Calculated properties

We ran the learned potential PET-MAD, at its own relaxed structure and not DFT's on zirconium nitride (Zr₃N₄) (space group Cmcm) and found that its MLIP-relaxed volume is 12.21 Å³ per atom, its formation energy from a machine learning potential at its own optimized geometries is -1.806 eV/atom and its ML-potential decomposition energy (negative if stable, all structures relaxed with the same potential) is 18 meV per atom. In the lab, Zr3N4 (I-43d) shows a volume of 10.94 Å³/atom (diffraction).
When SrSO4 (space group C2/c) is calculated with the learned potential PET-MAD, at its own relaxed structure and not DFT's, the MLIP-relaxed volume is 14.49 Å³ per atom, the formation energy from a machine learning potential at its own optimized geometries is -2.421 eV/atom and the ML-potential decomposition energy (negative if stable, all structures relaxed with the same potential) is 11 meV per atom. Measurements on SrSO4 (Pnma) find a volume of 12.83 Å³/atom (diffraction) and a formation enthalpy of -1450 kJ/mol (at 298 K).
When Hf₂Ba₃O₃S₄ (space group C2/m) is calculated with the learned potential PET-MAD, at its own relaxed structure and not DFT's, the MLIP-relaxed volume is 21.89 Å³ per atom, the formation energy from a machine learning potential at its own optimized geometries is -2.865 eV/atom and the ML-potential decomposition energy (negative if stable, all structures relaxed with the same potential) is 52 meV per atom.
We ran the learned potential PET-MAD, at its own relaxed structure and not DFT's on calcium hafnium oxide (Ca₃HfO₅) (space group Pnma) and found that its MLIP-relaxed volume is 14.12 Å³ per atom, its formation energy from a machine learning potential at its own optimized geometries is -3.350 eV/atom and its ML-potential decomposition energy (negative if stable, all structures relaxed with the same potential) is 114 meV per atom.
When Ba2C3 (space group I-4m2) is calculated with the learned potential PET-MAD, at its own relaxed structure and not DFT's, the MLIP-relaxed volume is 21.96 Å³ per atom, the formation energy from a machine learning potential at its own optimized geometries is -0.086 eV/atom and the ML-potential decomposition energy (negative if stable, all structures relaxed with the same potential) is 84 meV per atom.
We ran the learned potential PET-MAD, at its own relaxed structure and not DFT's on BiAg₂SbO₅ (space group P-1) and found that its MLIP-relaxed volume is 15.35 Å³ per atom, its formation energy from a machine learning potential at its own optimized geometries is -0.955 eV/atom and its ML-potential decomposition energy (negative if stable, all structures relaxed with the same potential) is 99 meV per atom.
When Ir2As2S5 (space group Pc) is calculated with the learned potential PET-MAD, at its own relaxed structure and not DFT's, the MLIP-relaxed volume is 20.86 Å³ per atom, the formation energy from a machine learning potential at its own optimized geometries is -0.378 eV/atom and the ML-potential decomposition energy (negative if stable, all structures relaxed with the same potential) is 86 meV per atom.
We ran the learned potential PET-MAD, at its own relaxed structure and not DFT's on copper telluride (Cu₃Te) (space group P-3m1) and found that its MLIP-relaxed volume is 18.80 Å³ per atom, its formation energy from a machine learning potential at its own optimized geometries is 0.122 eV/atom and its ML-potential decomposition energy (negative if stable, all structures relaxed with the same potential) is 176 meV per atom.
When SnMn₂SiO₆ (space group Pnma) is calculated with the learned potential PET-OMATPES, at its own relaxed structure and not DFT's, the MLIP-relaxed volume is 12.02 Å³ per atom, the formation energy from a machine learning potential at its own optimized geometries is -2.198 eV/atom and the ML-potential decomposition energy (negative if stable, all structures relaxed with the same potential) is 65 meV per atom.
We ran the learned potential PET-MAD, at its own relaxed structure and not DFT's on intermetallic Hf₂Cu₇ (space group C2/m) and found that its MLIP-relaxed volume is 13.55 Å³ per atom, its formation energy from a machine learning potential at its own optimized geometries is -0.159 eV/atom and its ML-potential decomposition energy (negative if stable, all structures relaxed with the same potential) is 3 meV per atom.
We ran the learned potential PET-MAD, at its own relaxed structure and not DFT's on beryllium phosphide (BeP₂) (space group P4₂/ncm) and found that its MLIP-relaxed volume is 16.53 Å³ per atom, its formation energy from a machine learning potential at its own optimized geometries is -0.199 eV/atom and its ML-potential decomposition energy (negative if stable, all structures relaxed with the same potential) is 201 meV per atom.
When copper nickel telluride (CuNiTe₂) (space group P3m1) is calculated with the learned potential PET-OMATPES, at its own relaxed structure and not DFT's, the MLIP-relaxed volume is 23.23 Å³ per atom, the formation energy from a machine learning potential at its own optimized geometries is -0.119 eV/atom and the ML-potential decomposition energy (negative if stable, all structures relaxed with the same potential) is 64 meV per atom.
We ran the learned potential PET-MAD, at its own relaxed structure and not DFT's on yttrium palladium oxide (Y₄Pd₃O₉) (space group P-3c1) and found that its MLIP-relaxed volume is 14.83 Å³ per atom, its formation energy from a machine learning potential at its own optimized geometries is -2.562 eV/atom and its ML-potential decomposition energy (negative if stable, all structures relaxed with the same potential) is 98 meV per atom.
When aluminum carbide (Al₂C) (space group R-3m) is calculated with the learned potential PET-MAD, at its own relaxed structure and not DFT's, the MLIP-relaxed volume is 13.47 Å³ per atom, the formation energy from a machine learning potential at its own optimized geometries is -0.041 eV/atom and the ML-potential decomposition energy (negative if stable, all structures relaxed with the same potential) is 118 meV per atom.
We ran the learned potential PET-MAD, at its own relaxed structure and not DFT's on intermetallic NbZn₂ (space group Cmmm) and found that its MLIP-relaxed volume is 15.29 Å³ per atom, its formation energy from a machine learning potential at its own optimized geometries is -0.183 eV/atom and its ML-potential decomposition energy (negative if stable, all structures relaxed with the same potential) is 71 meV per atom. Experiment gives NbZn2 (P63/mmc) a volume of 15.02 Å³/atom (diffraction).
We ran the learned potential PET-MAD, at its own relaxed structure and not DFT's on InAl3O6 (space group P-3m1) and found that its MLIP-relaxed volume is 9.97 Å³ per atom, its formation energy from a machine learning potential at its own optimized geometries is -2.841 eV/atom and its ML-potential decomposition energy (negative if stable, all structures relaxed with the same potential) is 101 meV per atom.